DFT-r2SCAN predicts that Ge₂O₃S in C2 has a mass per unit volume of 3.48 g/cm³, an E_hull (compound itself excluded from the hull) of 88 meV/atom and a crystal binding energy relative to isolated atoms of 4.58 eV atom⁻¹.
linear response in PBEsol predicts that CuSe in F-43m has a total EPC strength of 0.62.
optB86b-vdW gives In₂Se₂S in R3m an enthalpy of formation of -0.5 eV atom⁻¹.
DFT-HSE06 gives Ba₃PCl₃ in Pm3̄m a calculated E_gap of 1.6 eV.
DFT-r2SCAN predicts that Cs₂TeBr₆ in P3̄m1 has a mass per unit volume of 4.26 g/cm³, an E_hull (compound itself excluded from the hull) of 27 meV/atom and a crystal binding energy relative to isolated atoms of 2.51 eV atom⁻¹.
DFT-HSE06 gives Na₄InBr₅ in I4/mmm a calculated E_gap of 1.7 eV.
DFT-r2SCAN predicts that alpha-CaAlF5 in C2/c has a net magnetization of 0.0 μB per atom.
DFT-r2SCAN gives LiSn in Pmma a mass per unit volume of 5.07 g/cm³, an E_hull (compound itself excluded from the hull) of 16 meV/atom, a crystal binding energy relative to isolated atoms of 2.73 eV atom⁻¹ and a DOS at E_F of 0.26 per eV per atom.
DFT-r2SCAN predicts that chalcopyrite CuGaS₂ has a mass per unit volume of 4.41 g/cm³, an E_hull (compound itself excluded from the hull) of -68 meV/atom and a crystal binding energy relative to isolated atoms of 3.87 eV atom⁻¹. Experiment gives it a density of 4.4 g/cm³ (gallite, calculated from crystal cell).
phonons alone in PBEsol, at 300 K predicts that Sc₂TeSe in P6̄m2 has an electron mean free path at 300 K of 4.8 nm.
r2SCAN+rVV10 gives rock-salt AgBr in Fm-3m a volume per atom of 24 Å³ per atom. Measurements on AgBr (Fm-3m) find a volume of 24.04 Å³/atom (diffraction).
phonons alone in r2SCAN, at 300 K gives PbNbS2 in P-6m2 a r2SCAN electron mean free path at 300 K of 13.9 nm.
DFT-r2SCAN gives Mg2BiI in R-3m a volume per atom of 32 Å³ per atom.
r2SCAN+rVV10 with independent particles and HSE06's gap gives KI2Cl in P2/m (gap: HSE06, wavelength: 589, thickness: 500) an ion-clamped dielectric constant within the independent-particle approximation (IPA) of 4.37.
DFT-r2SCAN predicts that HfCuSiP in P4/nmm has an enthalpy of formation of -0.7 eV atom⁻¹.
DFT-r2SCAN predicts that Ir₃PtBe₄ in Im3̄m has an enthalpy of formation of -0.7 eV atom⁻¹.
DFT-r2SCAN gives VMoB₃ in Cmcm a volume per atom of 9 Å³ per atom.
DFT-HSE06 predicts that Ba(N3)2 in P21/m has a calculated E_gap of 5.1 eV.
r2SCAN+rVV10 gives K₁₁Na₁₀Cl₂₁ in Imm2 a mass per unit volume of 2.11 g/cm³ and a crystal binding energy relative to isolated atoms of 3.35 eV atom⁻¹.
DFT-PBEsol gives ScHfSb in P4/nmm a logarithmically averaged phonon energy ħω_log of 12.5 meV, a London penetration depth λ_L in the clean limit of 66 nm, a coherence length ξ of the defect-free superconductor of 1644 nm and a product λ⟨ω²⟩ of EPC constant and mean square phonon frequency of 102 meV².
r2SCAN+rVV10 predicts that RbAu3S2 in P-3m1 has a pressure coefficient of the mean refractive index of 99.51 10⁻³ per GPa, a maximum stress-optic coefficient of 125.2 per TPa, a highest AO figure of merit for longitudinal acoustic waves of 658.11 10⁻¹⁵ s³/kg and a maximum n⁷p²/(ρv) for Brillouin scattering of 3106 10⁻⁹ m² s/kg.
PBEsol, fully quasi-harmonic gives CsCl-type ScAg a mean linear thermal expansion coefficient at 300 K (full QHA, PBEsol) of 15.0 ppm/K.
DFT-r2SCAN predicts that BaI2·2H2O in C2/c has a mass per unit volume of 4.18 g/cm³, an E_hull (compound itself excluded from the hull) of -6 meV/atom and a crystal binding energy relative to isolated atoms of 3.60 eV atom⁻¹. Measurements on it find a density of 4.205 g/cm³.
r2SCAN+rVV10 with independent particles and HSE06's gap, where absorption reaches 1 per μm predicts that TaNbO2Cl4 in C2 (gap: HSE06, wavelength: 378, thickness: 500) (remark: by direct transitions alone, 0.33 eV above the indirect gap) has an absorption onset (α = 1 μm⁻¹) of 2.06 eV.
DFT-r2SCAN predicts that Cs2KAl3F12 in R-3m has a volume per atom of 15 Å³ per atom.
r2SCAN+rVV10, for its lowest face predicts that Cs4PtAu3 in C2/m has a surface energy γ of 0.30 J/m² and a work function of 1.50 eV.
r2SCAN+rVV10 gives PbICl in P6̄2m (remark: without LO-TO splitting) an ω_max(Γ) of 194 1/cm.
DFT-HSE06 predicts that KLi4Bi2I in P4/mmm has a calculated E_gap of 0.4 eV.
DFT-r2SCAN gives Rb2NaLuF6 in Fm-3m a highest Γ-point phonon frequency without LO–TO splitting of 512 1/cm, a ν (strongest Raman line) of 72 1/cm, a differential Raman cross-section per unit volume of the most intense peak above 50 cm⁻¹ of 14.7 10⁻⁹ per cm and steradian, a total Raman scattering efficiency above 50 cm⁻¹ (excluding LO modes) of 32.7 10⁻⁹ per cm and steradian and an integrated intensity of the strongest Raman peak relative to the total above 50 cm⁻¹ (LO modes excluded) of 45 %.
DFT-PBEsol predicts that MoAl₅ in P6₃22 has a mean linear thermal expansion coefficient at 300 K (full QHA, PBEsol) of 11.2 ppm/K and a magnitude ratio of negative to positive mode contributions to the CTE at 300 K (PBEsol) of 0.0 %.
r2SCAN+D4 predicts that NbOI₂ in Pmn2₁ (temperature: 300) has a Γ_4ph/Γ_total of heat-carrying phonons at 300 K (r2SCAN, BTE) of 11 % and a mean free path above which phonons carry half of the heat at 300 K (Boltzmann transport, r²SCAN) of 41.7 nm.
DFT-PBEsol predicts that LiSn2Sb2 in R-3m has a logarithmically averaged phonon energy ħω_log of 6.2 meV, a London penetration depth λ_L in the clean limit of 62 nm, a coherence length ξ of the defect-free superconductor of 289 nm, a superconducting gap anisotropy on the Fermi surface of 26 % and a product λ⟨ω²⟩ of EPC constant and mean square phonon frequency of 76 meV².